DFT results

Crystal  Symmetry  System  Theory  Remark  Calculated smallest direct band-gap energy Eg,dir [eV]  experiment
YAP (yttrium monoaluminate)  -  -  revPBE+D3  -  5.79  -
palladium(II) iodate  No. 61  based on the r²SCAN-rVV10 crystal structure  r²SCANh  -  2.53  -
RbBiGeS4  No. 14  -  r²SCAN0  -  3.89  -
aragonite calcium carbonate  No. 62  -  hybrid DFT (HSE06)  -  6.27  -
Mn2Al3Si3O11(OH)3  P21/m  -  LAK  -  3.84  -
geikielite (magnesium metatitanate)  No. 148  -  revPBE  -  3.59  band gap = 3.7 eV (298 K)
pyrite-type zinc disulfide  -  structure relaxed at the r²SCAN level  PBE0  -  3.58  -
Ag2In2GeSe6  No. 9  based on the r²SCAN-rVV10 crystal structure  DD-r²SCANH with spin-orbit coupling  -  1.55  optical gap = 1.59 eV (single crystal, 200 K)
spinel ZFO  -  using the r2SCAN+U-optimized structure  G₀W₀@HSE06  -  3.73  smallest direct gap = 2.33 eV (spinel, ceramic, optical, partially inverted spinel, diffuse reflectance)
Cs2HgSn3Se8  No. 19  -  MS2  -  1.42  band gap = 1.96 eV (orthorhombic)
gold trichloride  No. 14  -  PBE0  -  3.61  -
zircon-type terbium orthovanadate  -  -  HSE06+D3  4f levels left out  4.62  -
monoclinic germanium monophosphide  -  based on the r²SCAN-rVV10 crystal structure  GLLB-SC  -  1.24  band gap = 0.9 eV
lanthanum oxytelluride  No. 139  -  B3LYP  -  3.50  -
CsNbB2O6  Pmn21  on the r2SCAN structure  HISS  -  5.91  -
Tl2S  R3  -  hybrid DFT (HSE06)  -  1.69  band gap = 1.12 eV (anti-CdI2-type superstructure, optical absorption)
K2PdSe10  Pbam  on the r2SCAN+rVV10 structure  CAM-B3LYP  -  4.27  -
cubic lithium sulphide  -  -  DFT (PBE)  -  4.23  -
MgS  F-43m  on the r2SCAN structure  HSE06 with spin-orbit coupling  -  4.50  -
β-lithium gallium oxide  -  -  PBE0  -  5.81  band gap = 5.6 eV (powder, optical band gap)
orthorhombic iron disilicide  -  -  r²SCANh  -  1.63  smallest direct gap = 0.85 eV (β)
sulvanite Cu3VS4  -  -  PBE+U  -  1.43  -
BaIn2O4  No. 14  -  PBE+D3  -  1.35  band gap = 2.8 eV (monoclinic, powder, diffuse reflectance)
B1 rubidium fluoride  -  -  r²SCANh  -  7.48  band gap = 10.4 eV
orthorhombic LaInO3  Pnma  on the r2SCAN structure  DD-RSH-CAM with spin-orbit coupling  -  5.27  -
Ba3Bi2TeO9  No. 165  structure relaxed at the r²SCAN level  an optimally tuned hybrid with spin-orbit coupling  -  2.83  -
spinel-type potassium cadmium cyanide  -  -  HSEsol  -  7.76  -
PbCl2-type thorium(IV) sulfide  -  -  r²SCAN-L  -  1.32  -
wurtzite beryllia  -  structure relaxed at the r²SCAN level  QSGW  -  12.60  band gap = 10.6 eV
pyrophanite (manganese(II) titanate)  -  using the r2SCAN+U-optimized structure  hybrid DFT (HSE06)  -  3.64  -
Cs2In2(Te4O10)(TeO3)2  No. 2  structure relaxed at the r²SCAN level  evGW0  -  5.51  -
orthorhombic strontium dihydride  -  -  BLYP  -  4.09  -